Computed values

At the DFT (r2SCAN) level, Sr2IrZn in Cm shows a volume of 32.7 Å³/atom.
According to DFT (r2SCAN), Li2SnGeSe3S in Cm has a volume of 24.2 Å³/atom.
At the DFT (r2SCAN) level, Sr3PbSe4 in P4/mmm shows a volume of 30.5 Å³/atom.
According to DFT (r2SCAN), CdZn5Te6 in Pmm2 has a volume of 29.6 Å³/atom.
At the BEEF-vdW level, AgHfPd in P4/nmm shows a volume of 18.6 Å³/atom.
At the SevenNet-0 (machine-learned potential) level, Ba2ScAsO6 in Fm-3m shows a volume of 13.3 Å³/atom.
Experiment gives NaBr (Fm-3m) at ambient pressure a volume of 26.65 Å³/atom (305 K, diffraction). At the PBEsol+D3(BJ) level, rocksalt NaBr (pressurized to 1.5 GPa) shows a volume of 23.4 Å³/atom.
According to DFT (PBEsol), alpha-Ge3N4 (-1.2% axial strain in the [11-20] direction) has a volume of 12.4 Å³/atom.
According to DFT (PBEsol), ordered CuAl0.5Ga0.5Se2 in I-4 has a volume of 21.4 Å³/atom.
At the DFT-LDA level, PbSO in P2_12_12 shows a volume of 20.2 Å³/atom.
According to hybrid DFT (HSE06), LaAuGa2 in R-3m has a volume of 22.3 Å³/atom.
At the DFT (PBEsol) level, AuZn5 in P-62m (-1% equibiaxial strain in (0001)) shows a volume of 14.2 Å³/atom.
Experimentally, WS2 (R3m) has a volume of 17.74 Å³/atom (diffraction). According to DFT-LDA, 3R-WS2 in R3m has a volume of 17.1 Å³/atom.
When unstrained NaMoTl2F6 (Fm-3m) is measured, the volume is 16.17 Å³/atom (diffraction). At the DFT (PBEsol) level, NaMoTl2F6 in Fm-3m (+1% biaxial strain in the (111) plane) shows a volume of 15.9 Å³/atom.
At the N12 level, NiAuCu2 in R3m shows a volume of 13.0 Å³/atom.
According to DFT-LDA, Sr2PCl in R-3m has a volume of 27.6 Å³/atom.